DFT results

vdW-DF gives 1T-tin(IV) selenide ((0001) biaxial strain, ε = +2%) an average volume per atom of 31 Å³/atom. Experimentally, unstrained SnSe2 (P-3m1) has a volume of 25.74 Å³/atom (diffraction).
PET-OMAD-S (machine-learned potential) predicts that monoclinic HfO8Ti2Zr [Cm] (-3% [010] uniaxial strain) has an average volume per atom of 13 Å³/atom.
DFT-PBE predicts that Nb2VGe2 [P4/mbm] has an average volume per atom of 16 Å³/atom.
DFT-PBEsol predicts that B2 MgY [Pm-3m] (optimized from the CsCl prototype) has an average volume per atom of 27 Å³/atom. In experiments on it, the volume is 27.20 Å³/atom (diffraction).
rev-vdW-DF2 predicts that rhombohedral C2GeSn2 [R3m] has an average volume per atom of 17 Å³/atom.
SevenNet-0+D3(BJ) (machine-learned potential) gives tetragonal BaO6PbZr2 [P4/mmm] (at p = 9 GPa) an average volume per atom of 14 Å³/atom.
DFT-PBEsol gives monoclinic AlB3N3P [Cm] an average volume per atom of 10 Å³/atom.
MACE-MPA-0 (machine-learned potential) gives rock-salt mercuric telluride (starting from the P3121 structure) (remark: doubtful: the cell's symmetry or starting geometry may have kept it from a lower structure) an average volume per atom of 29 Å³/atom. When HgTe (F-43m) is measured, the volume is 33.85 Å³/atom (diffraction).